Within PBEsol+U+D3, rhombohedral Cu$_{3}$AgO$_{2}$ in R-3m is found to have an elastic Debye temperature of 142.2 K.
Within LDA, a (001)-oriented surface of cubic Ti$_{2}$C (6.4 Å thin film) is found to have a density of states within about 0.2 eV of the Fermi level of 0.776 states/eV per atom.
monoclinic Sn$_{2}$PbCd$_{3}$S$_{6}$ in Pm was studied in GGA-PBE, where its formation energy equals -0.48 eV/atom.
A (100)-oriented surface of orthorhombic GaIn$_{2}$PAs$_{2}$ in Imm2 (8.4 Å thin film) was studied in GGA-PBE, where its surface energy equals 0.47 J/m2.
Within GGA-PBE, rhombohedral perovskite LaGaO$_{3}$ is found to have a mean electron effective mass of 0.47 m_e.
When Cd0.5Zn0.5S0.5Se0.5 (wurtzite, P63mc) is measured, the band gap is 2.43 eV (film, 300 K, optical transmission). Within PBE0@PBE, trigonal ZnCdSSe in P3m1 is found to have a calculated band gap of 2.91 eV.
monoclinic GeSi$_{2}$ in C2/m was studied in GGA-PBE, where its lattice constant a equals 14.61 Å, its lattice constant b equals 3.921 Å, its lattice constant c equals 9.375 Å, its density equals 3.314 g/cm³, its mean distance to the nearest neighbour equals 2.387 Å and its β of the conventional cell equals 106.0 °.
cubic HfGeSi$_{4}$N$_{8}$ in F-43m was studied in r²SCAN, where its calculated widest gap near the Fermi level equals 3.531 eV and its calculated gap between filled and empty levels equals 3.531 eV.